## Ir2 Nb1 Ti1 (space group P4/mmm)
DFT (r2SCAN) results
magnetic moment: 0.00 Bohr magnetons per atom

## Bi2Fe4O9 (space group Pbam)
r²SCAN+U results
calculated density: 6.35 g/cm³
expt.: density = 6.51 g/cm³ (orthorhombic, ceramic)

## (11-23)-oriented Fe3 Mn1 Zr2 surface (space group R-3m)
DFT (r2SCAN) results
E_surf: 2.29 J/m²

## CaPb2Bi2 (space group Cmcm), (010) surface
DFT (r2SCAN) results
work function φ: 3.63 eV

## Ga1 Mn2 Ti1 (space group P4/mmm)
DFT (r2SCAN) results
rigidity modulus: 74 GPa
E-modulus: 180 GPa

## Ga3 Mn5 (space group P4/mmm)
DFT (r2SCAN) results
magnetic moment: 0.00 Bohr magnetons per atom

## LiZn2GaSe4 (space group I-42m)
AFQMC on cohesion (with the RPA's size correction) results
atomisation energy per atom calculated with AFQMC: 3.19 eV atom⁻¹
fraction of the cohesive energy due to electron correlation: 37 %

## La2Cu6P5 (space group I4/mmm)
DFT (r2SCAN) results
calculated density: 6.40 g/cm³
energy relative to competing phases: 8 meV per atom
E_coh per atom: 4.38 eV atom⁻¹
DOS(EF): 0.36 per eV per atom

## Mg1 O3 V1 (space group Cmcm), transition: Néel
HSE06 fit to orders results
mean-field Néel temperature T_N from HSE06 energy mapping: 12 K
HSE06 Weiss constant from a fit to ordered spin states: 8 K
width of the magnon spectrum from mapping HSE06 energies of magnetic orders onto a spin model: 13 meV
spin-wave speed c from a spin model fitted to HSE06 energies of magnetic orderings: 0.9 km s⁻¹

## tetragonal spinel CuCr2O4
the RPA on the spins' coupling (on r²SCAN+U's orbitals) results
FM stabilisation energy in the random-phase approximation (RPA): -69 meV per magnetic atom

## AgZn2GaSe4 (space group I-4)
DFT (r2SCAN) results
calculated density: 5.45 g/cm³
energy relative to competing phases: 21 meV per atom
E_coh per atom: 3.02 eV atom⁻¹

## Mg4Te3Se (space group Pmn21), (010) surface
DFT (r2SCAN) results
ionization potential (IP): 5.96 eV

## Ni4ZnAl3 (space group Pmmm), (111) surface, no spin
DFT (r2SCAN) results
E_surf: 1.93 J/m²

## Lu1 O9 Sb3 (space group Cc)
r²SCAN+rVV10 results
calculated density: 6.64 g/cm³
energy relative to competing phases: 212 meV per atom
E_coh per atom: 4.76 eV atom⁻¹

## Sc3Ir4Zn (space group Im-3m), double counting: fixed, bands: pbesol, kelvin: 600
PBEsol+DMFT at 600 K with a fixed double counting results
percentage of magnetic-ion-derived states at the poorer edge of the DMFT gap Eg, reported as 0 if Eg is zero or set by a wide band: 0.00 %

## bcc SF6 (space group Im-3m)
diffusion Monte Carlo on cohesion (with LDA's fixed nodes, against r²SCAN+rVV10) results
DMC correction to E_coh: -0.15 eV atom⁻¹

## CuAu-type NiPt
DFT (r2SCAN) results
magnetic moment: 0.65 Bohr magnetons per atom
expt.: NiPt (disordered, Fm-3m): saturation moment per atom = 0.25 μB (disordered, vibrating sample magnetometer)

## CaAs3 (space group P-1)
DFT (r2SCAN) results
magnetic moment: 0.00 Bohr magnetons per atom

## Hg1 Mg2 Se4 Zn1 (space group I-42m)
G₀W₀@r²SCAN, before the exciton results
calculated QP gap Eg (G₀W₀, no e–h interaction): 2.55 eV

## Ti2TaSi2 (space group P4/mbm)
DFT (r2SCAN) results
incompressibility: 175 GPa

## Ca1 Hg1 Se2 (space group Pmn21)
hybrid DFT (HSE06) results
calculated minimum direct energy gap: 1.63 eV

## Mg3Si2O5(OH)4 (space group P31m)
DFT (r2SCAN) results
atomic volume: 9.9 Å^3/atom
expt.: volume = 9.90 Å³/atom (diffraction)

## CrNiP (space group Pnma), (112) surface
DFT (r2SCAN) results
work function φ: 4.61 eV

## H4 Li2 Mg1 (space group Cmmm)
DFT (r2SCAN) results
calculated density: 0.99 g/cm³
energy relative to competing phases: 38 meV per atom
E_coh per atom: 2.37 eV atom⁻¹

## Fe16 O47 Sr16 (space group I4/mmm)
r²SCAN+U results
largest local moment: 3.62 μ_B
saturation magnetization: 0.84 T
abs(P(EF)): 100 %
FM stabilisation energy against the most favourable competing order: 11 meV per magnetic atom

## Ga1 Mn2 Pt5 (space group Pbam)
DFT (r2SCAN) results
incompressibility: 206 GPa

## Be2SiO4 (space group R-3)
r²SCAN+rVV10 results
remark: without LO-TO splitting
ω_max(Γ): 1035 cm-1

## Ag1 Te5 (space group Cmcm)
r²SCAN+rVV10 results
calculated density: 7.03 g/cm³
energy relative to competing phases: 22 meV per atom
E_coh per atom: 2.61 eV atom⁻¹
DOS(EF): 0.53 per eV per atom

## Ag2 Al1 Ga1 S4 (space group I-4)
hybrid DFT (HSE06) results
calculated minimum direct energy gap: 2.70 eV
calculated density: 4.24 g/cm³
energy relative to competing phases: 1 meV per atom

## Al1 Mn5 (space group Cmmm)
DFT (r2SCAN) results
rigidity modulus: 64 GPa
E-modulus: 149 GPa

## stannite-type CuZn2InSe4
r²SCAN+rVV10 results
rigidity modulus: 26 GPa
E-modulus: 69 GPa

## Ga4 Ge1 Sb2 Te1 (space group I-42m)
r²SCAN+rVV10 results
ΔEf: -0.21 eV atom⁻¹